Simulation summary

Crystal	Space group	Functional	Formation energy [eV/atom]	experiment
Pt3Ga	Imma	DFT-PBE	-0.4	Pt3Ga (Pm-3m): formation enthalpy = -165 kJ/mol (powder, direct synthesis calorimetry at 1373 K)
orthorhombic CoInLa6Si	Immm, No. 71	DFT (r2SCAN)	-0.4	-
tetragonal Br3Li5O	P4/mmm, No. 123	DFT-PBE	-1.6	-
orthorhombic NbNiP2	Pnma, No. 62	DFT (r2SCAN)	-0.8	-
BaHg2Sn2	C2/m	DFT (r2SCAN)	-0.5	-
rhombohedral H12K3Mg3Na2	R-3m, No. 166	DFT (r2SCAN)	-0.2	-
tetragonal CoPd	I4_1/amd, No. 141	DFT (r2SCAN)	0.1	-
Heusler InLuPd2	-	DFT-PBE	-0.8	-